[PBEsol] CaMg2Bi2 [P-3m1, #164], -1.5% (0001) biaxial strain: lowest Γ-point phonon frequency excluding acoustic modes (imaginary reported as negative) = 58.14 cm⁻¹, Tr(κ_L)/3 at room temperature = 4.246 W/m·K, lattice thermal conductivity perpendicular to the c axis at room temperature = 4.040 W/m·K, phonon thermal conductivity along the c-axis at room temperature = 4.657 W/m·K, mean phonon thermal conductivity κ_ph at room temperature, excluding phonon-isotope scattering = 4.262 W/m·K [lab value: unstrained CaMg2Bi2 (P-3m1): thermal conductivity 2.91 W/(m K) (polycrystal, 295 K, less the electrons' part, measured total less Wiedemann-Franz electronic part); unstrained CaMg2Bi2 (P-3m1): thermal conductivity 2.9 W/(m K) (polycrystal, 302 K, less the electrons' part)]
[MS-PBEl] MnCoNiAl [F-43m, #216]: N(E) within ~0.2 eV of E_F = 0.224 states/eV per atom, avg. Fermi velocity v_F = 7.228 10⁵ m/s, spin polarization ratio near the Fermi energy = 98.85 %, largest single-site spin moment (m_max) = 3.333 μB
[PET-OMat-S (machine-learned potential)] In3AlN3P [Cm, #8]: volume = 17 A^3/atom
[PBEsol] Bi2LuO4F [C2/m, #12]: volume = 14 A^3/atom
[PBEsol] LiScSn2O6 [R3, #146], +2.4% [0001] uniaxial strain, lateral dimensions fixed (remark: without LO-TO splitting): top zone-centre optical mode = 652 cm⁻¹
[r2SCAN] Li2BaBiP [I4mm, #107]: E_form = -0.8 eV/atom
[LDA+U] KNa2VO8 [I-42m, #121] (remark: doubtful: the cell and its end members may not have kept one structure): K3VO8–Na3VO8 mixing energy (I-42m endmembers as reference) = 17.32 meV per atom
[SevenNet-0 (machine-learned potential)] TiWPtAl3 [Amm2] (remark: without LO-TO splitting): top zone-centre optical mode = 287 cm⁻¹
[PBEsol] Hf2O [P-3m1, #164]: c13 = 127.0 GPa, c33 = 328.6 GPa, c44 = 119.3 GPa, Voigt-Reuss-Hill Poisson ratio ν_VRH = 0.260, longitudinal acoustic velocity (polycrystalline average) = 4.963 km/s, shear sound speed (polycrystalline) = 2.826 km/s
[LDA] WMoGa [I4mm, #107]: E_form = 0.0 eV/atom
[SevenNet-0 (machine-learned potential)] Cr3Si [Fm-3m, #225], +1.6% [001] uniaxial strain: lowest Γ-point phonon frequency excluding acoustic modes (imaginary reported as negative) = 26.53 cm⁻¹
[rigid-ion Morse (force field)] Ca3ZnO4 [Cmmm], -0.8% uniaxial strain along [001]: volume = 13 A^3/atom
[vdW-DF3-opt2] ZnCdGeSiAs4 [I-4, #82]: E_form = 0.0 eV/atom
[PBEsol] Ge5C3 [Cm], +2% biaxial strain in the (001) plane, other dimensions held (remark: without LO-TO splitting): top zone-centre optical mode = 914 cm⁻¹
[r2SCAN] ZnCd3C4N8 [R-3m]: hole eff. mass (directional harmonic avg.) = 0.737 m₀, CdCN2–ZnCN2 mixing energy (R-3m endmembers as reference) = 13.77 meV per atom
[LDA] ZnRh2NiC [P4/mmm] (remark: without LO-TO splitting): top zone-centre optical mode = 666 cm⁻¹
[PET-MAD-S 1.6 (machine-learned potential)] CdZn3TeSe3 [Pm, #6]: E_form = -0.8 eV/atom
[PBEsol+D3(BJ)] Ba2CaSiO [C2/m, #12] (remark: doubtful: it includes the strain energy of another functional's geometry): Ca3SiO–Ba3SiO mixing energy (Imma endmembers as reference) = 69.69 meV per atom
[HSE06] MoNiCu [P-6m2, #187]: Θ_D (elastic) = 467.9 K
[PET-MAD-S 1.6 (machine-learned potential)] SrCaPtCu [F-43m, #216]: E_form = -0.4 eV/atom
[GFN1-xTB (tight binding)] W2TiMoSe8 [Pmm2], +2.25% shear strain between [010] and [100] (remark: doubtful: it relaxed to a cell whose proportions differ from the given one's by over 8%): N(E) within ~0.4 eV of E_F = 0.429 states/eV per atom, E_strained − E_unstrained = 0.210 meV per atom, shear stress σ_s = 0.142 GPa
[BLYP] TiCrSe2 [P-31m, #162] (remark: doubtful): computed bandgap energy = 0.0 eV
[SevenNet-l3i5 (machine-learned potential)] CdI2-type PdTe2, +2% [11-20] uniaxial strain, lateral dimensions fixed (remark: without LO-TO splitting): top zone-centre optical mode = 156 cm⁻¹
[rev-vdW-DF2] hexagonal ZnTe [P63mc, #186], -2.4% (10-10) biaxial strain: E_strained − E_unstrained = 9.088 meV per atom, mean biaxial stress (tension positive) = -2.171 GPa